- Zr2Sn2PtSe10 [P3m1]: DFT-r2SCAN (remark: doubtful: it includes the strain energy of another functional's geometry) formation energy -0.89 eV/atom
- InCuIrTi [F-43m], (111)-plane biaxial strain: +1.6%, cell clamped out of plane: MACE-MPA-0 (machine-learned potential) energy relative to the unstrained cell 8.235 meV/atom, mean in-plane stress, positive in tension 4.977 GPa
- PbCoSc2 [P4/mmm]: DFT-HSE06 (remark: doubtful: it includes the strain energy of another functional's geometry) formation energy -0.40 eV/atom
- Mg2HfIn [P4/mmm]: HSEsol density of states within about 0.2 eV of the Fermi level 0.330 states/eV per atom, mean Fermi velocity 6.524 10⁵ m/s
- zinc blende GaN [F-43m]: DFT-PBEsol shear modulus (Hill average) 106.9 GPa, Young's modulus (Hill average) 269.7 GPa, elastic constant C11 271.1 GPa, elastic constant C12 146.9 GPa, elastic constant C44 153.8 GPa; vs experiment: C11 = 285 GPa (4.7 K, picosecond acoustics); GaN (F-43m): Young's modulus = 293 GPa (film, Berkovich nanoindentation), C12 = 149 GPa (film, 515 nm, 295 K, surface Brillouin scattering), C44 = 157.7 GPa (film, 515 nm, 295 K, surface Brillouin scattering); GaN (P63mc): shear modulus = 118 GPa
- C9H9NO2 [P-1], +2.4% biaxial strain in the (001) plane: r2SCAN+D3(BJ) energy relative to the unstrained cell 0.729 meV/atom, mean in-plane stress, positive in tension 0.489 GPa
- Cr2Ti2HfN5 [R3m], (10-10) plane strained biaxially by -1.2%: SevenNet-0 (machine-learned potential) volume 9.8 Å³/atom
- WPbS2Se2 [C2/m]: DFT (LDA) density of states within about 0.2 eV of the Fermi level 0.466 states/eV per atom